First-principles data

- Ba2NiOsO6 in #164: DFT-r2SCAN bulk modulus 130 GPa
- 3R-NbS2 in R3m: r2SCAN+D4 bulk modulus 48 GPa; vs expt.: bulk modulus = 57 GPa (3-layer polytype, powder X-ray diffraction in a diamond anvil cell to 14 GPa)
- A15 tungsten: DFT-r2SCAN bulk modulus 316 GPa; vs expt.: W (bcc, Im-3m): bulk modulus = 323.2 GPa
- ZrW31 in #225: DFT-r2SCAN bulk modulus 312 GPa